Calculated properties

According to r2SCAN meta-GGA, ZrO2 (space group C2/m) has a formation energy per atom of -3.61 eV/atom. In the lab, ZrO2 (phase not stated) shows a formation enthalpy of -1097 kJ/mol (298 K).

At the r2SCAN+rVV10 level, Hg2BF4 (space group Cm) shows a formation energy per atom of -2.17 eV/atom.

At the r2SCAN meta-GGA level, La2Mg17 (space group R-3m) shows a formation energy per atom of -0.09 eV/atom.

At the r2SCAN meta-GGA level, Y12Ni6P (space group Im-3) shows a formation energy per atom of -0.36 eV/atom.

According to r2SCAN meta-GGA, yttrium(III) fluoride (space group P63cm) has a formation energy per atom of -4.46 eV/atom. As measured, YF3 (Pnma) has a formation enthalpy of -1718 kJ/mol (at 298 K).

At the r2SCAN meta-GGA level, molybdenum hemicarbide (space group R-3m) shows a formation energy per atom of -0.06 eV/atom. When Mo2C (phase not stated) is measured, the formation enthalpy is -10.9 kcal/mol (298 K).

According to r2SCAN meta-GGA, Nb3Fe8Ga (space group R3m) has a formation energy per atom of -0.05 eV/atom.

At the r2SCAN+U level, Ra3Mn2IrO9 (space group R-3m) shows a formation energy per atom of -2.23 eV/atom.